How well do first-principles methods describe K2NaAlH6 (Fm-3m)?

Lattice constant a
- calculated, DFT (PBEsol): 8.01 Å
- expt.: 8.121 Å (cubic elpasolite, powder, synchrotron XRD)
- expt.: 8.118 Å (cubic elpasolite)